Calculated properties

Crystal  Symmetry  Case  expt.  Functional  Remark  Result
ordered PbHf0.5Ti0.5O3  P4mm, tetragonal  -  -  GGA-PBE  doubtful  effective mass of electrons 1.00 m_0
PbInRh2La  I4mm, tetragonal  -  -  MACE-MPA-0 (machine-learned potential)  -  G_Hill 12.58 GPa; Young's modulus (Voigt–Reuss–Hill average) 35.85 GPa; elastic stiffness coefficient c11 84.70 GPa; elastic stiffness coefficient c12 72.33 GPa; elastic stiffness coefficient c13 74.44 GPa; elastic stiffness coefficient c33 114.9 GPa
rock-salt CdSe  -  -  -  DFT-LDA  doubtful  DOS near E_F (about ±0.2 eV) 0.229 states/eV per atom
rutile GeO2  -  -1.2% (001) biaxial strain  -  rigid-ion Morse (force field)  -  ΔE vs. the undeformed cell 4.422 meV atom⁻¹; avg. in-plane stress (+ = tension) -6.435 GPa
Sc2Ge2Se5  P-3m1, trigonal  -  -  DFT-LDA  -  theoretical lowest direct bandgap 0.758 eV
InAu  P4/mmm, tetragonal  +3% [001] uniaxial strain, lateral dimensions fixed  -  revPBE+D3(BJ)  without LO-TO splitting  highest optical phonon frequency at Γ 100 cm^-1
Ru  Fm-3m, cubic  -  Ru (P63/mmc): shear modulus = 172.6 GPa, Young's modulus = 410 GPa (polycrystal, as cast); Ru (hcp, P63/mmc): Poisson's ratio = 0.25, longitudinal speed of sound = 6534 m/s, or 6.534 km/s  AM05  -  DOS near E_F (about ±0.2 eV) 1.042 states/eV per atom; mean Fermi speed 6.961 10⁵ m/s; G_Hill 203.5 GPa; Young's modulus (Voigt–Reuss–Hill average) 510.4 GPa; polycrystalline Poisson's ratio ν (Hill average) 0.254; polycrystalline longitudinal sound velocity 6.994 km s⁻¹
Sn2CoRu  P6/mmm, hexagonal  -  -  GGA-PBEsol  -  net spin moment 0.23 μ_B/atom
TaAlSn2O6  P4/mmm, tetragonal  -  -  mBJ  -  hole effective mass m_h* harmonically averaged over directions 0.489 m_0
SiO2  P6322, hexagonal  +1.2% (0001) biaxial strain  -  GGA-PBEsol  doubtful  hole effective mass m_h* harmonically averaged over directions 1.654 m_0
Bi5SbS9  -  ultrathin sheet, biaxial in-plane strain ε = +3%  -  GGA-PBE  -  ΔE vs. the undeformed cell 12.39 meV atom⁻¹; average in-plane stress (tensile positive) 2.296 N/m
NiPt3Si4  Pm, monoclinic  -  -  GGA-PBE  -  volume per atom 14.6 Å³ per atom
AlGaInP3  Cm, monoclinic  -  -  GGA-PBEsol  doubtful  effective mass of electrons 0.35 m_0
ordered Cd0.25Zn0.75O  Amm2, orthorhombic  -  -  SevenNet-l3i5 (machine-learned potential)  -  formation energy from the elements -1.28 eV atom⁻¹
L10 PdMn  P4/mmm, tetragonal  -  volume = 14.84 Å³/atom (diffraction)  DFT-LDA  not the ground state  volume per atom 13.9 Å³ per atom
BiMn  P63/mmc, hexagonal  spin polarization neglected  -  GGA-PBEsol  doubtful: it includes the strain energy of another functional's geometry  total energy relative to the ferromagnetically initialized calculation 444.9 meV per Mn atom
GeSiO4  Cc  -  -  PBEsol+D3  doubtful: it includes the strain energy of another functional's geometry  ΔE relative to the Cm ordered structure (75% unlike pairs) -2.172 meV atom⁻¹
EuPd2  Fd-3m  -  -  GGA-PBE  -  theoretical E_g 0.00 eV
K4ZnP2  R-3m  +0.5% biaxial strain in the (0001) plane  -  GGA-PBE  -  theoretical lowest direct bandgap 1.019 eV
FePt3  Pm-3m, cubic  keeping the Ni3Fe lattice  unstrained FePt3 (disordered fcc, Fm-3m): saturation moment per atom = 1 μB (disordered by cold working, low temperature)  PW91  -  net spin moment 0.79 μ_B/atom
ordered Cd0.5Zn0.5S  P3m1, trigonal  38% unlike-species pairs, P3m1 ordering  -  DFT-LDA  -  ΔE relative to the P3m1 ordered structure (25% unlike pairs) 0.317 meV atom⁻¹
ordered Sr0.5Ca0.5SnO3  P4/mmm, tetragonal  -  -  r2SCAN meta-GGA  -  formation energy from the elements -2.39 eV atom⁻¹
PbTiBa2O6  Amm2, orthorhombic  ε_[100] = -4.5%, uniaxial  -  r2SCAN+rVV10  -  hole effective mass m_h* harmonically averaged over directions 0.808 m_0; ΔE vs. the undeformed cell 18.52 meV atom⁻¹; applied uniaxial stress (σ > 0 for tension) -8.823 GPa
ordered Sn0.5Ge0.5O2  I-4m2, tetragonal  ε_[001] = -1.2%, uniaxial  -  rigid-ion Morse (force field)  -  volume per atom 11.6 Å³ per atom